## orthorhombic CdSb (Pbca)
HSEsol results
formation energy: -0.08 eV per atom
experimental value: formation enthalpy -15.1 kJ/mol (298 K)

## B20 MnSi
RPBE results
lattice constant a: 4.546 Å
experimental value: a = 4.556 Å (B20 cubic, 300 K)

## monoclinic K2Si2O5 (Cc)
PET-OMat (a learned potential that was trained on PBE), at its own relaxed structure and not DFT's results
formation energy: -2.52 eV per atom
experimental value: formation enthalpy -2508.7 kJ/mol (monoclinic, 298 K)

## orthorhombic PbFeO4B (Pnma)
BLYP results
formation energy: -1.76 eV per atom

## KNbO3 (Pm-3m)
vdW-DF3-opt2 results
bulk modulus: 186 GPa
experimental value: KNbO3 (orthorhombic, Amm2): bulk modulus 143 GPa (300 K, isothermal, Murnaghan fit up to 12 GPa, X-ray diffraction under pressure)

## AlB2-type ZrB2 (P6/mmm)
revPBE results
bulk modulus: 232 GPa
experimental value: bulk modulus 218 GPa

## β-FeB (Pnma)
rev-vdW-DF2 results
bulk modulus: 296 GPa
experimental value: bulk modulus 248 GPa (powder, X-ray diffraction in a diamond anvil cell to 24 GPa)

## bcc Cr
SCAN results
spin moment of Cr: 2.30 μB
experimental value: ordered moment 0.6 μB (bcc, for Cr, antiferromagnetic)

## rutile GeO2 (P4_2/mnm)
DFT-LDA results
isotropic shear modulus: 141 GPa
isotropic Young's modulus: 357 GPa
isotropic Poisson's ratio: 0.264
elastic constant C11: 320 GPa
elastic constant C12: 197 GPa
elastic constant C13: 180 GPa
experimental value: shear modulus 150.8 GPa (rutile structure, 298 K, isotropic average), Young's modulus 378 GPa (tetragonal, isotropic average), Poisson's ratio 0.26 (tetragonal), C11 337.2 GPa (single crystal, ultrasonics), C12 188.2 GPa (rutile structure, 298 K), C13 187.4 GPa (rutile structure, 298 K)

## inverse spinel Fe2NiO4 (Imma)
r2SCAN+U results
formation energy: -1.60 eV per atom
experimental value: Fe2NiO4 (alloy, Fd-3m): formation enthalpy -1071 kJ/mol (298.15 K, assessed experimental thermochemistry)

## Th3P4-type La3Se4
r²SCAN results
net magnetic moment: 0.00 μB per atom

## monoclinic EuPO4 (P2_1/c)
PBE0 results
elastic constant C33: 182 GPa
elastic constant C44: 58.8 GPa
elastic constant C66: 55.3 GPa

## rhombohedral NaBO2 (R-3c)
optB88-vdW results
theoretical least direct gap: 4.32 eV

## cubic Ni2Sc (Fd-3m)
r2SCAN0 results
volume: 13.8 Å³ per atom
experimental value: volume 13.84 Å³/atom (diffraction)

## monoclinic TeCl4 (C2/c)
rev-vdW-DF2 results
lattice constant a: 16.826 Å
lattice constant b: 10.482 Å
lattice constant c: 15.020 Å
cell angle β: 116.75 degrees

## CaGeO3 perovskite (Pnma)
rev-vdW-DF2 results
elastic constant C33: 305 GPa
elastic constant C44: 116 GPa
elastic constant C66: 135 GPa